Computed values

- Sc2Cu3Zn (P-3m1, No. 164): DFT (PBEsol) stiffness matrix element C33 182.1 GPa, stiffness matrix element C44 28.81 GPa, Drude ħω_p (rms average over x, y and z) 4.720 eV, ħω_p,ab 4.330 eV, Drude ħω_p (c-axis component) 5.418 eV, direction-averaged ρλ 9.805 10⁻¹⁶ Ω m²
- Ca3Cu2 (P-3m1, No. 164): DFT (PBEsol) stiffness matrix element C33 45.55 GPa, stiffness matrix element C44 17.54 GPa, Drude ħω_p (rms average over x, y and z) 3.838 eV, ħω_p,ab 3.606 eV, Drude ħω_p (c-axis component) 4.265 eV, direction-averaged ρλ 14.44 10⁻¹⁶ Ω m²
- rutile SnO2 (P42/mnm): DFT (PBEsol) stiffness matrix element C33 402.8 GPa, stiffness matrix element C44 89.12 GPa, ν_VRH 0.300, longitudinal sound velocity vl (polycrystalline) 6.711 km s⁻¹, speed of sound (shear waves, polycrystal) 3.584 km s⁻¹, Debye temperature ΘD from the average sound velocity 517.6 K [experimental value: C33 = 449 GPa (single crystal, ultrasonic pulse superposition), C44 = 103.7 GPa (single crystal), Poisson's ratio = 0.291 (polycrystal, 293 K), longitudinal speed of sound = 6.95 km/s (cassiterite, mean value for mineral), transverse speed of sound = 3.84 km/s (rutile), Debye temperature = 563 K (rutile)]
- Sc4HfCd (P4/mmm): DFT (PBEsol) stiffness matrix element C33 95.37 GPa, stiffness matrix element C44 55.16 GPa, Drude ħω_p (rms average over x, y and z) 3.089 eV, ħω_p,ab 3.484 eV, Drude ħω_p (c-axis component) 2.087 eV, direction-averaged ρλ 12.95 10⁻¹⁶ Ω m²
- Ta2GeC (P63/mmc): hybrid DFT (HSE06) stiffness matrix element C33 334.4 GPa, stiffness matrix element C44 199.9 GPa, ν_VRH 0.275, longitudinal sound velocity vl (polycrystalline) 5.429 km s⁻¹, speed of sound (shear waves, polycrystal) 3.023 km s⁻¹, Debye temperature ΘD from the average sound velocity 415.1 K
- CaY2InS (P4/mmm, No. 123): DFT (PBEsol) stiffness matrix element C33 132.6 GPa, stiffness matrix element C44 23.00 GPa, ν_VRH 0.240, longitudinal sound velocity vl (polycrystalline) 4.977 km s⁻¹, speed of sound (shear waves, polycrystal) 2.911 km s⁻¹, Debye temperature ΘD from the average sound velocity 319.6 K
- KCdSbCl6 (P312, No. 149): hybrid DFT (HSE06) stiffness matrix element C33 13.33 GPa, stiffness matrix element C44 5.42 GPa, ν_VRH 0.331, longitudinal sound velocity vl (polycrystalline) 2.781 km s⁻¹, speed of sound (shear waves, polycrystal) 1.397 km s⁻¹, Debye temperature ΘD from the average sound velocity 147.2 K
- Na2SnTeO6 (R-3): CAM-B3LYP+SOC stiffness matrix element C33 269.0 GPa, stiffness matrix element C44 70.17 GPa, ν_VRH 0.280, longitudinal sound velocity vl (polycrystalline) 7.027 km s⁻¹, speed of sound (shear waves, polycrystal) 3.883 km s⁻¹, Debye temperature ΘD from the average sound velocity 572.1 K
- Y4RuZn3 (P4/mmm, No. 123): DFT (PBEsol) stiffness matrix element C33 102.7 GPa, stiffness matrix element C44 42.97 GPa, ν_VRH 0.295, longitudinal sound velocity vl (polycrystalline) 4.424 km s⁻¹, speed of sound (shear waves, polycrystal) 2.384 km s⁻¹, Debye temperature ΘD from the average sound velocity 286.8 K
- Li2GaAlO4 (I-4, No. 82): DFT (PBEsol) stiffness matrix element C33 143.0 GPa, stiffness matrix element C44 83.59 GPa, ν_VRH 0.283, longitudinal sound velocity vl (polycrystalline) 6.842 km s⁻¹, speed of sound (shear waves, polycrystal) 3.763 km s⁻¹, Debye temperature ΘD from the average sound velocity 571.1 K
- K3BO3 (P63/m, No. 176): DFT (PBEsol) stiffness matrix element C33 35.99 GPa, stiffness matrix element C44 7.50 GPa, ν_VRH 0.326, longitudinal sound velocity vl (polycrystalline) 4.145 km s⁻¹, speed of sound (shear waves, polycrystal) 2.105 km s⁻¹, Debye temperature ΘD from the average sound velocity 246.6 K
- Fr2CdH4 (I4/mmm, No. 139): SOGGA stiffness matrix element C33 29.06 GPa, stiffness matrix element C44 6.83 GPa, ν_VRH 0.231, longitudinal sound velocity vl (polycrystalline) 2.207 km s⁻¹, speed of sound (shear waves, polycrystal) 1.305 km s⁻¹, Debye temperature ΘD from the average sound velocity 159.0 K
- Ba2SrAs2O8 (R-3m, No. 166): DFT (PBEsol) stiffness matrix element C33 173.2 GPa, stiffness matrix element C44 34.92 GPa, ν_VRH 0.304, longitudinal sound velocity vl (polycrystalline) 4.870 km s⁻¹, speed of sound (shear waves, polycrystal) 2.583 km s⁻¹, Debye temperature ΘD from the average sound velocity 348.4 K
- TaW4Nb (P-3m1, No. 164): DFT (PBEsol) stiffness matrix element C33 418.1 GPa, stiffness matrix element C44 132.2 GPa, Drude ħω_p (rms average over x, y and z) 7.495 eV, ħω_p,ab 7.485 eV, Drude ħω_p (c-axis component) 7.514 eV, direction-averaged ρλ 8.337 10⁻¹⁶ Ω m²
- Sc3Pt2 (P-3m1): DFT (PBEsol) stiffness matrix element C33 178.8 GPa, stiffness matrix element C44 56.43 GPa, ν_VRH 0.323, longitudinal sound velocity vl (polycrystalline) 4.545 km s⁻¹, speed of sound (shear waves, polycrystal) 2.322 km s⁻¹, Debye temperature ΘD from the average sound velocity 286.1 K
- MgNiP (P4/nmm, No. 129): DFT (r2SCAN) stiffness matrix element C33 210.3 GPa, stiffness matrix element C44 70.03 GPa, ν_VRH 0.275, longitudinal sound velocity vl (polycrystalline) 6.654 km s⁻¹, speed of sound (shear waves, polycrystal) 3.709 km s⁻¹, Debye temperature ΘD from the average sound velocity 511.0 K
- La2CuO2 (I4/mmm, No. 139): DFT (PBEsol) stiffness matrix element C33 89.02 GPa, stiffness matrix element C44 2.84 GPa, Drude ħω_p (rms average over x, y and z) 2.895 eV, ħω_p,ab 3.506 eV, Drude ħω_p (c-axis component) 0.752 eV, direction-averaged ρλ 24.37 10⁻¹⁶ Ω m²
- BeHgGeS4 (I-4): HISS stiffness matrix element C33 77.19 GPa, stiffness matrix element C44 40.48 GPa, ν_VRH 0.265, longitudinal sound velocity vl (polycrystalline) 4.502 km s⁻¹, speed of sound (shear waves, polycrystal) 2.546 km s⁻¹, Debye temperature ΘD from the average sound velocity 307.0 K
- Ti2Mo2N3 (I4/mmm, No. 139): DFT (PBEsol) stiffness matrix element C33 672.3 GPa, stiffness matrix element C44 130.6 GPa, ν_VRH 0.253, longitudinal sound velocity vl (polycrystalline) 8.573 km s⁻¹, speed of sound (shear waves, polycrystal) 4.928 km s⁻¹, Debye temperature ΘD from the average sound velocity 744.6 K
- ScTiRh (P-62m): DFT (PBEsol) stiffness matrix element C33 174.0 GPa, stiffness matrix element C44 33.88 GPa, ν_VRH 0.391, longitudinal sound velocity vl (polycrystalline) 5.219 km s⁻¹, speed of sound (shear waves, polycrystal) 2.206 km s⁻¹, Debye temperature ΘD from the average sound velocity 285.9 K
- HfZrMoTe6 (P3m1, No. 156): rVV10 stiffness matrix element C33 45.55 GPa, stiffness matrix element C44 18.95 GPa, ν_VRH 0.238
- BaPbF2Br2 (P4mm, No. 99): DFT (PBEsol) stiffness matrix element C33 58.32 GPa, stiffness matrix element C44 13.96 GPa, ν_VRH 0.347, longitudinal sound velocity vl (polycrystalline) 3.269 km s⁻¹, speed of sound (shear waves, polycrystal) 1.582 km s⁻¹, Debye temperature ΘD from the average sound velocity 186.3 K
- Y2IrAuC (P4/mmm, No. 123): hybrid DFT (HSE06) stiffness matrix element C33 480.9 GPa, stiffness matrix element C44 39.98 GPa, ν_VRH 0.289, longitudinal sound velocity vl (polycrystalline) 4.636 km s⁻¹, speed of sound (shear waves, polycrystal) 2.526 km s⁻¹, Debye temperature ΘD from the average sound velocity 313.3 K
- Hf2TaNbGe2 (P-4m2): DFT (PBEsol) stiffness matrix element C33 340.0 GPa, stiffness matrix element C44 88.84 GPa, Drude ħω_p (rms average over x, y and z) 3.979 eV, ħω_p,ab 4.467 eV, Drude ħω_p (c-axis component) 2.755 eV, direction-averaged ρλ 18.65 10⁻¹⁶ Ω m²